Computed values

formula  symmetry  measured  theory  result
Na3Al2V3O12  Ia-3d, cubic  -  DFT (r2SCAN)  computed E_gap 3.69 eV
PaO2(OH)·3H2O  P-1  -  r2SCAN+rVV10  volume 9.1 Å3/atom
Pd3Te  I4/mmm  -  DFT (r2SCAN)  mass density 9.43 g/cm^3; energy above the convex hull of competing phases 89 meV atom⁻¹; cohesive energy E_c 3.83 eV/atom; electronic DOS g(E_F) 0.79 per eV per atom
chalcopyrite cadmium silicon arsenide  -  -  hybrid DFT (HSE06)  N_v*K* for holes (HSE06) 1.0; m_h* in the lightest direction (HSE06) 0.17 m₀; HSE06 hole effective mass along the heaviest direction 0.43 m₀; HSE06 minimum direct VB1–VB2 splitting near the VBM 0.21 eV; assured HSE06 complexity factor for holes 1.0; assured hole density-of-states effective mass (HSE06) 0.29 m₀
K3Na(TeO3)2  P-3, trigonal  -  r2SCAN+rVV10  volume 18.3 Å3/atom
CaYFe2O6  P2_1/m, monoclinic  -  r2SCAN+U  mass density 5.06 g/cm^3; energy above the convex hull of competing phases 6 meV atom⁻¹; electronic DOS g(E_F) 0.16 per eV per atom
Zr3Ti4Al13(115) slab  P4/mmm, tetragonal  -  DFT (r2SCAN)  work function Φ 4.43 eV
Sr2BiVO6  Cmc2_1, orthorhombic  -  DFT (r2SCAN)  volume 16.6 Å3/atom
RbHf7N8  P-6m2, hexagonal  -  DFT (r2SCAN)  volume 12.6 Å3/atom
cubic perovskite BaMoO3  Pm-3m  formation enthalpy = -1227 kJ/mol, or -2.543 eV per atom (give or take 0.031, at 298 K, by bomb calorimetry and emf)  DFT (r2SCAN)  formation enthalpy -2.64 eV/atom
InGa4N5  I-4, tetragonal  -  DFT (r2SCAN)  shear modulus G 97 GPa; elastic modulus (E) 248 GPa
VNi  Pmm2, orthorhombic  -  DFT (r2SCAN)  mass density 7.65 g/cm^3; energy above the convex hull of competing phases 91 meV atom⁻¹; cohesive energy E_c 4.78 eV/atom; electronic DOS g(E_F) 0.81 per eV per atom
RbIn31(110) slab  I4/mmm, tetragonal  -  DFT-PBEsol  surface energy per unit area 0.40 J m-2
CaNbGa4S  P4/nmm, tetragonal  -  DFT (r2SCAN)  incompressibility 65 GPa
Pt2ZnGa  P4/mmm, tetragonal  -  DFT (r2SCAN)  magnetization M 0.00 μB per atom
NiZrTe2  Pmna, orthorhombic  -  DFT (r2SCAN)  shear modulus G 14 GPa; elastic modulus (E) 35 GPa